Calculated properties

In the lab, unstrained CuInS2 (I-42d) shows a volume of 21.22 Å³/atom (diffraction). With DFT (r2SCAN), we obtain for CuAu-ordered CuInS2 [P-4m2] (+1.6% biaxial strain in the (001) plane) a volume of 21.4 Å³ per atom. With MACE-MPA-0 (machine-learned potential), we obtain for InBi2Se4 [Pbam] (remark: doubtful: it relaxed to a cell whose proportions differ from the given one's by over 8%) a bulk modulus of 19 GPa. With MACE-MPA-0 (machine-learned potential), we obtain for Co2Ir [Fd-3m] a shear modulus (Hill average) of 114.3 GPa, a Young's modulus (Hill average) of 299.2 GPa, an elastic constant C11 of 397.9 GPa, an elastic constant C12 of 193.4 GPa, an elastic constant C44 of 123.0 GPa and a Poisson's ratio (Hill average) of 0.309. With hybrid DFT (HSE06), we obtain for Au3AgIn3Sb2 [I-4m2] a formation energy of -0.11 eV per atom. With rVV10, we obtain for C9H5N [P-1] a hole mass (harmonic mean over directions) of 2.864 m_e. Calculations on MgAu2CoC [P4/mmm] with SevenNet-l3i5 (machine-learned potential) yield an elastic constant C44 of 27.05 GPa, a Poisson's ratio (Hill average) of 0.413, a longitudinal speed of sound in a polycrystal of 4.648 km/s, a transverse speed of sound in a polycrystal of 1.786 km/s and an elastic Debye temperature of 248.5 K. Calculations on AgPd5 [C2/m] ((001)-plane biaxial strain: -2%) with DFT (r2SCAN) (remark: doubtful) yield an energy relative to the unstrained cell of 11.17 meV/atom. Calculations on Sn3TiSSe7 [Cm] with rev-vdW-DF2 yield a volume of 25.8 Å³ per atom.